Measurements on RbH (Fm-3m) find a = 6.049 Å (B1). BEEF-vdW predicts that B1 rubidium hydride has a lattice parameter a of 6.127 angstrom. As measured, Rb(H2SeO3)(HSeO3) (P212121) has an optical gap of 4.84 eV (single crystal, 293 K, optical absorption edge). r2SCAN with independent particles and HSE06's gap, where absorption reaches 1 per μm gives Rb(H2SeO3)(HSeO3) [P212121] (at the r2SCAN geometry) (remark: by direct transitions alone, 0.08 eV above the indirect gap) a theoretical optical bandgap (Eg^opt) of 5.71 eV. B3LYP gives B20 RuGe [P213] an average volume per atom of 14.9 Å3/atom. Measurements on LaRu2 (Fd-3m) find a = 7.702 Å (cubic Laves phase, MgCu2 type). r2SCAN meta-GGA predicts that cubic Laves phase LaRu2 has a lattice parameter a of 7.688 angstrom. Experiment gives LuNi2B2C (I4/mmm) a C33 of 306.8 GPa (77 K, ultrasonic phase method), a C44 of 59.7 GPa (77 K, ultrasonic phase method) and a C66 of 157.1 GPa (77 K, ultrasonic phase method). DFT (PBEsol) predicts that LuNi2B2C [I4/mmm] has a c33 of 330 GPa, a c44 of 59.0 GPa and a c66 of 155 GPa. Experimentally, Cd2SiO4 (Fddd) has a bulk modulus of 119.5 GPa (thenardite structure, high-pressure structure refinement). HSE06+D3, Reuss's bound, as under hydrostatic pressure gives cadmium orthosilicate [Fddd] a bulk modulus K of 126 GPa. Experiment gives Be2C (Fm-3m) a formation enthalpy of -116.9 kJ/mol (298 K). PET-OMat (a learned potential that was trained on PBE), at its own relaxed structure and not DFT's gives Be2C [Fm-3m] a formation energy of -0.26 eV per atom. rVV10 predicts that diopside (CaMgSi2O6) [C2/c] has a theoretical minimum direct energy gap of 4.88 eV. In the lab, LiCl (Fm-3m) shows a = 5.14 Å (rock-salt, 323 K, salt in PDMS foam, dry N2, partly dehydrated, in situ XRD). BEEF-vdW gives rock-salt LiCl [Fm-3m] a lattice parameter a of 5.149 angstrom. LAK gives PbVO3Cl [Pnma] a formation energy of -2.19 eV per atom. r2SCANh predicts that Ba3InS4Cl [I4/mcm] (geometry optimized at the r²SCAN+rVV10 level) has a theoretical minimum direct energy gap of 4.03 eV. In the lab, TiB2 (P6/mmm) shows a volume of 8.59 Å³/atom (diffraction). DFT (PBE) predicts that AlB2-type titanium diboride [P6/mmm] has an average volume per atom of 8.6 Å3/atom. As measured, TiPd3 (Pm-3m) has a volume of 13.94 Å³/atom (diffraction). PET-OMat (a learned potential that was trained on PBE), at its own relaxed structure and not DFT's predicts that Ni3Ti-type TiPd3 has an average volume per atom of 15.1 Å3/atom. Experimentally, NiPS3 (C2/m) has a = 5.816, b = 10.074, c = 6.621 Å (monoclinic layered, single crystal, 293 K, single-crystal XRD, on the paper's own axes). DFT-LDA predicts that nickel phosphorus trisulfide [C2/m] has a lattice parameter a of 5.671 angstrom, a lattice constant b of 9.836 angstrom, a cell parameter along the c axis of 6.319 angstrom and a β of 106.78 °. Experimentally, Ni2Si (Pnma) has a volume of 10.92 Å³/atom (diffraction). r2SCAN+D3 predicts that Ni2Si [Pnma] has an average volume per atom of 10.5 Å3/atom. As measured, BaCuB2O5 (C2) has a static permittivity of 7.3 (ceramic, microwave frequency). r2SCAN+rVV10, with HSE06's ε∞ predicts that BaCuB2O5 [C2] has a low-frequency dielectric constant of 7.2.